DFT results

With r2SCAN, we obtain for Ir substituting for Pt (6-fold site) in PtI₃ in C2/c, monoclinic (1 in every 8 substituted) a lattice constant a of 7.001 Å, a lattice constant b of 12.29 Å, a lattice constant c of 13.42 Å, a mean distance from the doped site to its 6 nearest neighbours of 2.676 Å and a change in volume per atom of 0.335 %.
With r2SCAN, we obtain for SrIr₂Si₂ in I4/mmm, tetragonal a lattice constant a of 4.129 Å and a lattice constant c of 10.47 Å.
With HSE06, we obtain for S substituting for O (site 1 of 2) in CaCu₂O₄ in Pmna, orthorhombic (6.25% S substitution) a lattice constant a of 5.303 Å, a lattice constant b of 4.382 Å, a lattice constant c of 7.897 Å, a mean distance from the doped site to its 2 nearest neighbours of 2.095 Å and a change in volume per atom of 6.562 %.
With r2SCAN, we obtain for Au₅Ag₂ in P-1, triclinic a lattice constant a of 5.030 Å, a lattice constant b of 6.931 Å and a lattice constant c of 7.544 Å.
With r2SCAN, we obtain for Cl substituting for Br in Li₅NBr₂ in Immm, orthorhombic (1 in every 8 substituted) a lattice constant a of 3.877 Å, a lattice constant b of 5.980 Å, a lattice constant c of 11.68 Å, a mean distance from the doped site to its 6 nearest neighbours of 2.601 Å and a change in volume per atom of -1.413 %.
With r2SCAN, we obtain for ordered Mg₀.₄Cd₀.₆S in R-3m, rhombohedral a lattice constant a of 3.789 Å and a lattice constant c of 46.48 Å.
Calculations on Hg substituting for In (site 1 of 2) in InVO₄-I (1 in every 4 substituted) with r2SCAN (remark: doubtful) yield a lattice constant a of 10.21 Å and a mean distance from the doped site to its 6 nearest neighbours of 2.288 Å.
Calculations on Co substituting for Zn in Ca3ZnMnO6 in R-3c (1 in 4) with r2SCAN (remark: not the ground state) yield a lattice constant a of 9.110 Å, a lattice constant c of 10.55 Å, a mean distance from the doped site to its 6 nearest neighbours of 2.128 Å and a change in volume per atom of -0.197 %.
Calculations on ordered InP₀.₄As₀.₆ in C2, monoclinic with r2SCAN yield a lattice constant a of 13.47 Å, a lattice constant b of 6.027 Å and a lattice constant c of 9.525 Å.
With r2SCAN, we obtain for Ag substituting for Zn (site 6 of 6) in ZnO in P3m1, trigonal (16.7% Ag substitution) a lattice constant a of 3.235 Å, a lattice constant c of 16.34 Å, a mean distance from the doped site to its 4 nearest neighbours of 2.194 Å and a change in volume per atom of 4.517 %.
In the lab, BeO (P42/mnm) shows a = 4.75, c = 2.74 Å (β, high-temperature phase, prepared at 2100 C, X-ray diffraction). With r2SCAN, we obtain for β-BeO a lattice constant a of 4.612 Å and a lattice constant c of 2.686 Å.
Calculations on Mn substituting for Mo in NbMoSi in P-62m, hexagonal (11.1% Mn substitution) with r2SCAN yield a lattice constant a of 6.874 Å, a lattice constant c of 3.332 Å, a mean distance from the doped site to its 4 nearest neighbours of 2.435 Å and a change in volume per atom of -1.288 %.
Measurements on Te4O9 (R-3) find a = 9.32, c = 14.486 Å (diffraction). Calculations on Te₄O₉ in R-3, rhombohedral with rev-vdW-DF2 yield a lattice constant a of 9.401 Å and a lattice constant c of 14.39 Å.
With rVV10, we obtain for AsSCl in P3m1, trigonal a lattice constant a of 3.674 Å, a lattice constant c of 5.916 Å, a density of 3.420 g/cm³, a mean distance to the nearest neighbour of 2.590 Å and a mean distance from S to its 3 nearest neighbours of 2.513 Å.
With PBEsol, we obtain for a (010) film of BaAg (about 10 Å thick) a lattice constant a of 6.528 Å, a lattice constant b of 8.571 Å, a mean distance to the nearest neighbour of 3.081 Å and a height between the outermost atoms of 7.424 Å.
Calculations on ordered Zr₀.₂₅Ti₀.₇₅Se₂ in R-3m, rhombohedral with r²SCAN+D3(BJ) yield a lattice constant a of 7.205 Å, a lattice constant c of 18.78 Å, a density of 5.113 g/cm³, a mean distance to the nearest neighbour of 2.569 Å and a mean spacing of the layers of 6.260 Å.
With PBEsol, we obtain for a (11-20)-cut slab of NaAcTe₂ (film thickness ~9 Å, {110}-oriented with respect to the parent cubic axes) a lattice constant a of 7.883 Å, a lattice constant b of 8.169 Å, a mean distance to the nearest neighbour of 3.151 Å and a height between the outermost atoms of 7.256 Å.
Calculations on Cs2NaScH6 in Fm-3m with HSE06 yield a lattice constant a of 9.018 Å.
With r2SCAN, we obtain for Cd substituting for Mn (next to 4 Co and 4 Mn) in Mn₂CoAl in F-43m, cubic (1 in every 16 substituted) (remark: doubtful: the run may have ended in a false, metastable or unconverged electronic or spin state) a lattice constant a of 5.925 Å, a mean distance from the doped site to its 8 nearest neighbours of 2.612 Å and a change in volume per atom of 0.849 %.
With r2SCAN, we obtain for Mg substituting for Al (site 3 of 4) in ordered Ga₀.₃₇₅Al₀.₆₂₅N in Pm, monoclinic (1 in every 10 substituted) a lattice constant a of 5.071 Å, a lattice constant b of 6.305 Å, a lattice constant c of 5.470 Å, a mean distance from the doped site to its 4 nearest neighbours of 2.046 Å and a change in volume per atom of 1.393 %.
Calculations on N substituting for S (site 1 of 2) in Y4SiSeS2 in P2/m (12.5% N) with r2SCAN yield a lattice constant a of 6.879 Å, a lattice constant b of 3.981 Å, a lattice constant c of 6.975 Å, a mean distance from the doped site to its 6 nearest neighbours of 2.550 Å and a change in volume per atom of -1.879 %.
Measurements on HoOH (F-43m) find a = 5.276 Å (powder diffraction). Calculations on HoOH in F-43m, cubic with PBEsol yield a lattice constant a of 5.213 Å, a density of 8.529 g/cm³, a mean distance to the nearest neighbour of 2.257 Å and a shortest distance between two atoms of 2.257 Å.
Calculations on Al substituting for Sn in HfSnS₄ in P-3m1, trigonal (25% Al substitution) with r²SCAN+D3(BJ) yield a lattice constant a of 3.627 Å, a lattice constant c of 23.20 Å, a mean distance from the doped site to its 6 nearest neighbours of 2.412 Å and a change in volume per atom of -2.451 %.
With r2SCAN, we obtain for Al substituting for Fe in MnFeGe in Pmmn (1 in 8) a lattice constant a of 3.164 Å, a lattice constant b of 3.902 Å, a lattice constant c of 6.577 Å, a mean distance from the doped site to its 10 nearest neighbours of 2.589 Å and a change in volume per atom of 1.201 %.